crystal & symmetry & system & measured & theory & remark & result \\
\hline
Cd$_2$HgS$_5$Zn$_2$ & Cm, #8 & - & - & r²SCAN & - & calculated largest eigenvalue gap in the neighborhood of the Fermi level 1.359 eV; calculated HOMO-LUMO gap 1.359 eV \\
Ba2FeGe2O7 & P-421m & neutral O vacancy (next to 1 Ge), 48-atom cell & - & HSE06 & doubtful & calculated largest eigenvalue gap in the neighborhood of the Fermi level 2.301 eV \\
CrMgN$_4$Zn$_2$ & Pmn2$_1$, #31 & Ga substituting for Zn (Ga$_{Zn}$), 1 in 8 & - & r²SCAN+rVV10 & - & calculated largest eigenvalue gap in the neighborhood of the Fermi level 1.073 eV; calculated HOMO-LUMO gap 0.000 eV \\
AlIn$_2$N$_4$Sc & R3m, #160 & Pb substituting for Al (Pb$_{Al}$), 1 in 4 & - & r²SCAN & - & calculated largest eigenvalue gap in the neighborhood of the Fermi level 0.908 eV; calculated HOMO-LUMO gap 0.000 eV \\
Al$_3$B$_2$In$_3$N$_8$ & Cmm2, #35 & Sn substituting for In (Sn$_{In}$) (site 2 of 2), 1 in 6 & - & HSE06 & doubtful: a hybrid seldom loses a moment, so this one has probably kept a false state from its start & calculated largest eigenvalue gap in the neighborhood of the Fermi level 1.355 eV; calculated HOMO-LUMO gap 0.000 eV; net μ$_{spin}$ per cell 0.000 Bohr magnetons; maximum spin magnetic moment on a single atom 0.000 Bohr magnetons \\
ClSbSe & - & S substituting for Se (S$_{Se}$) in a sheet, 1 in 10 & - & mBEEF & - & calculated largest eigenvalue gap in the neighborhood of the Fermi level 1.464 eV; calculated HOMO-LUMO gap 1.464 eV \\
CaCl$_6$RbV & P312, #149 & neutral interstitial vanadium, 27-atom cell & - & HSE06 & doubtful & calculated largest eigenvalue gap in the neighborhood of the Fermi level 3.065 eV; calculated HOMO-LUMO gap 3.065 eV; net μ$_{spin}$ per cell 5 Bohr magnetons; maximum spin magnetic moment on a single atom 2.468 Bohr magnetons \\
Bi$_4$O$_{11}$V$_2$ & P-1, #2 & Zr substituting for Bi (Zr$_{Bi}$) (site 2 of 2), 1 in 8 & - & DD-RSH-CAM & - & calculated largest eigenvalue gap in the neighborhood of the Fermi level 4.106 eV; calculated HOMO-LUMO gap 4.106 eV; net μ$_{spin}$ per cell 1 Bohr magnetons; maximum spin magnetic moment on a single atom 0.800 Bohr magnetons \\
paraelectric antimony sulphoiodide & - & neutral I vacancy (V$_{I}$), 24-atom cell & undoped SbSI (paraelectric, Pnma): optical gap = 1.95 eV (300 K, optical absorption edge) & HSE06+D3(BJ) & - & calculated largest eigenvalue gap in the neighborhood of the Fermi level 1.273 eV; calculated HOMO-LUMO gap 0.000 eV \\
N$_3$YZn$_3$ & P6$_3$/mmc, #194 & - & - & HSE06 & - & calculated largest eigenvalue gap in the neighborhood of the Fermi level 1.844 eV; calculated HOMO-LUMO gap 1.844 eV \\
AlIn$_3$P$_2$Sb$_2$ & Pm, #6 & - & - & EV93 & - & calculated largest eigenvalue gap in the neighborhood of the Fermi level 0.362 eV; calculated HOMO-LUMO gap 0.362 eV \\
C$_4$LaN$_8$RbSi & I-4, #82 & neutral interstitial Rb (Rb$_{i}$), 30-atom cell & - & HSE06 & - & calculated largest eigenvalue gap in the neighborhood of the Fermi level 5.089 eV; calculated HOMO-LUMO gap 0.000 eV \\
Li$_2$Se$_2$Sr & P-3m1, #164 & neutral Sr vacancy (V$_{Sr}$), 30-atom cell & - & SOGGA & doubtful: the moment doesn't fit the electron count, so bands are partly filled on this k-mesh & calculated largest eigenvalue gap in the neighborhood of the Fermi level 2.590 eV; calculated HOMO-LUMO gap 0.000 eV \\
orthorhombic silicon(IV) selenide & - & W substituting for Si (W$_{Si}$), 1 in 16 & undoped SiSe2 (phase not stated): band gap = 2.4 eV & r²SCAN & - & calculated largest eigenvalue gap in the neighborhood of the Fermi level 1.175 eV; calculated HOMO-LUMO gap 0.659 eV \\
O$_9$Pb$_2$SrTi$_3$ & Pm, #6 & neutral Ti vacancy (V$_{Ti}$) (site 2 of 3), 30-atom cell & - & MS-B86bl & - & calculated largest eigenvalue gap in the neighborhood of the Fermi level 1.467 eV; calculated HOMO-LUMO gap 1.467 eV \\
CuInW2O8 & P2 & S substituting for O (site 3 of 4), 1 in 16 & - & r²SCAN+D3(BJ)-ATM & - & calculated largest eigenvalue gap in the neighborhood of the Fermi level 0.612 eV; calculated HOMO-LUMO gap 0.612 eV \\
O$_9$SnSr$_3$Ti$_2$ & P-3m1, #164 & neutral Sr vacancy (V$_{Sr}$) (site 1 of 2), 30-atom cell & - & DD-r²SCANH & doubtful: a hybrid seldom loses a moment, so this one has probably kept a false state from its start & calculated largest eigenvalue gap in the neighborhood of the Fermi level 2.794 eV; calculated HOMO-LUMO gap 0.000 eV; net μ$_{spin}$ per cell 0.000 Bohr magnetons; maximum spin magnetic moment on a single atom 0.315 Bohr magnetons \\
CsCrP2S7 & C2 & N substituting for S (site 4 of 4), 1 in 28 & - & M11 & - & calculated largest eigenvalue gap in the neighborhood of the Fermi level 6.557 eV; calculated HOMO-LUMO gap 6.557 eV; net μ$_{spin}$ per cell 11 Bohr magnetons; maximum spin magnetic moment on a single atom 3.124 Bohr magnetons \\
carborundum & P3m1, #156 & B substituting for C (B$_{C}$) (site 5 of 5), 1 in 20 & undoped SiC (phase not stated): band gap = 3.26 eV & HSE06 & - & calculated largest eigenvalue gap in the neighborhood of the Fermi level 1.632 eV; calculated HOMO-LUMO gap 0.000 eV \\
wolframite-type magnesium wolframate & P2/c, #13 & Ge substituting for W (Ge$_{W}$), 1 in 8 & undoped MgWO4 (wolframite, monoclinic, P2/c): band gap = 4.06 eV & HSE06 & - & calculated largest eigenvalue gap in the neighborhood of the Fermi level 2.512 eV; calculated HOMO-LUMO gap 2.512 eV; net μ$_{spin}$ per cell 2 Bohr magnetons; maximum spin magnetic moment on a single atom 0.823 Bohr magnetons \\
Pb$_3$Se$_2$Te & P-3m1, #164 & neutral Pb vacancy (V$_{Pb}$) (next to 6 Se), 24-atom cell & - & PBEsol & - & calculated largest eigenvalue gap in the neighborhood of the Fermi level 0.323 eV; calculated HOMO-LUMO gap 0.000 eV \\
Br$_5$ClCs$_2$Ge & I4mm, #107 & Sn substituting for Ge (Sn$_{Ge}$), 1 in 4 & - & SCAN & - & calculated largest eigenvalue gap in the neighborhood of the Fermi level 2.595 eV; calculated HOMO-LUMO gap 1.343 eV \\
CdS$_2$Te$_2$Zn$_3$ & P3m1, #156 & - & - & HSE06 & - & calculated largest eigenvalue gap in the neighborhood of the Fermi level 1.311 eV; calculated HOMO-LUMO gap 1.311 eV \\
AgGaS$_5$Zn$_3$ & P1, #1 & Cu substituting for Zn (Cu$_{Zn}$) (site 1 of 6), 1 in 12 & - & HSE06 & - & calculated largest eigenvalue gap in the neighborhood of the Fermi level 2.594 eV; calculated HOMO-LUMO gap 0.000 eV \\
LaF3 & P-3c1 & Br substituting for F (next to 8 F and 4 La), 1 in 18 & undoped LaF3 (P-3c1): band gap = 9.7 eV & HSE06 & - & calculated largest eigenvalue gap in the neighborhood of the Fermi level 7.411 eV; calculated HOMO-LUMO gap 7.411 eV \\
Cd5ZnSe5Te & P3 & - & - & DD-r²SCANH & - & calculated largest eigenvalue gap in the neighborhood of the Fermi level 1.933 eV; calculated HOMO-LUMO gap 1.933 eV \\
Ba2LaTaO6 & R-3 & Y substituting for Ta, 1 in 4 & - & AM05 & - & calculated largest eigenvalue gap in the neighborhood of the Fermi level 3.361 eV; calculated HOMO-LUMO gap 0.000 eV \\
InMn2GaO6 & R3 & - & - & HSE06 & doubtful & calculated largest eigenvalue gap in the neighborhood of the Fermi level 1.436 eV \\
Cs$_2$F$_6$Mo & P-3m1, #164 & K substituting for Cs (K$_{Cs}$), 1 in 6 & - & r²SCAN+D3(BJ) & doubtful: the cells may differ in a second way, such as a distortion that only some of them made, so their differences needn't come from the stated change & calculated largest eigenvalue gap in the neighborhood of the Fermi level 3.814 eV; calculated HOMO-LUMO gap 0.725 eV \\
Ti3Pt2NiGe3 & P3m1 & neutral Ti vacancy (next to 6 Ge, 3 Ni and 1 Pt), 36-atom cell & - & r²SCAN & - & calculated largest eigenvalue gap in the neighborhood of the Fermi level 0.776 eV; calculated HOMO-LUMO gap 0.000 eV \\
Ca$_5$MgS$_6$ & C2/m, #12 & - & - & PBEsol & - & calculated largest eigenvalue gap in the neighborhood of the Fermi level 2.289 eV; calculated HOMO-LUMO gap 2.289 eV \\
Mg$_3$S$_8$Zn$_5$ & P3m1, #156 & - & - & B3LYP & - & calculated largest eigenvalue gap in the neighborhood of the Fermi level 3.830 eV; calculated HOMO-LUMO gap 3.830 eV \\